rutile NbO2 in P42/mnm was studied in DFT (r2SCAN), where its V/N equals 11.8 A^3/atom. Experiment gives NbO2 (I41/a) a volume of 11.72 Å³/atom (diffraction). Re2Au7Al2Si2 in I4/mmm was studied in DFT (r2SCAN), where its V/N equals 15.7 A^3/atom. PtPd2Rh4 in R-3m, #166 was studied in DFT-PBEsol, where its V/N equals 14.0 A^3/atom. Within r²SCAN+rVV10, Cs3AsSe3 in P213, #198 is found to have a rigidity modulus of 5 GPa and an E-modulus of 13 GPa. Cu2BaO4 in Cmmm, #65 was studied in r²SCAN+U, where its Wulff shape elongation equals 1.49, its flatness of the equilibrium crystal habit equals 1.48, its fraction of the Wulff shape covered by the predominant {hkl} family equals 76 %, its area-weighted mean surface energy from the Wulff construction equals 0.49 J/m2, its 5 nm particle formation energy equals -1.352 eV/atom and its equilibrium morphology sphericity equals 0.78. Within r²SCAN+U, W2O11P2 in Pnma, #62 is found to have a formation enthalpy of -2.28 eV/atom. Nb2N3(1 0 0) in Fddd, #70 was studied in DFT (r2SCAN), where its work function Φ equals 3.77 eV. Within DFT (r2SCAN), Cd2Cu4MnTi6(0 0 1) in I4/mmm, #139 (spin polarisation off) is found to have a work function Φ of 4.19 eV. Within DFT (r2SCAN), Ag3AlF6 in C2/m is found to have a V/N of 12.9 A^3/atom. Within DFT (r2SCAN), Si39BC39As in P1, #1 is found to have a calculated band-gap energy of 2.35 eV. ordered In2Se1.5S1.5 in I-4m2, #119 was studied in r²SCAN+rVV10, where its formation enthalpy equals -0.71 eV/atom. Cu49Ni2Ge6 in C2/m, #12 was studied in DFT (r2SCAN), where its rigidity modulus equals 49 GPa and its E-modulus equals 134 GPa. Within DFT (r2SCAN), SnAlAgSe4(2 1 1) in Imma, #74 (alt. termination) (remark: may be polar) is found to have a surface formation energy of 0.36 J/m2. Zr2Cu3 in I4/mmm was studied in DFT (r2SCAN), where its V/N equals 16.1 A^3/atom. Within DFT (r2SCAN), AlLi5F8 in Pmc21, #26 is found to have a formation enthalpy of -3.36 eV/atom. AlGeO6As in P1, #1 was studied in G0W0 with spin-orbit coupling, where its calculated band-gap energy equals 6.90 eV.